Computed values

alpha-pentatantalum trisilicide (I4/mcm, tetragonal) (ε_biax = -1% in the (001) plane) was studied in DFT (LDA), where its volume equals 15 Å³ per atom. As measured, unstrained Ta5Si3 (I4/mcm) has a volume of 15.76 Å³/atom (diffraction). orthorhombic Ti3MoSi3Ge (Pmm2, orthorhombic) was studied in r²SCAN+rVV10, where its density of states within about 0.2 eV of the Fermi level equals 0.494 states/eV per atom. Within vdW-DF-C09, Na2O (Pn-3m) is found to have a theoretical smallest direct gap of 0.677 eV. Ni (P63/mmc) was studied in EAM (force field), where its lowest optical phonon at the zone centre (negative if imaginary) equals 95.93 cm⁻¹. Within PET-OMat-S (machine-learned potential), cubic Cs2VPbCl6 (Fm-3m, cubic) (using the Cs2VPbBr6 cell parameters) (remark: without LO-TO splitting) is found to have a highest zone-center phonon of 185 cm⁻¹. A 2D sheet of ordered WS0.5Se1.5 (ΔL/L0 = +3% along the in-plane direction orthogonal to a shortest lattice vector, other dimensions clamped) was studied in GFN1-xTB (tight binding), where its hole mass (harmonic mean over directions) equals 0.765 m_e, its energy relative to the unstrained cell equals 8.868 meV/atom and its uniaxial stress, positive in tension equals 2.959 N/m. Within LAK, trigonal zinc germanium nitride (P3m1, trigonal) is found to have a volume of 12 Å³ per atom. As measured, ZnGeN2 (Pna21) has a volume of 11.40 Å³/atom (diffraction). monoclinic TiPt3Si4 (Pm, monoclinic) was studied in WC, where its density of states within about 0.2 eV of the Fermi level equals 0.571 states/eV per atom.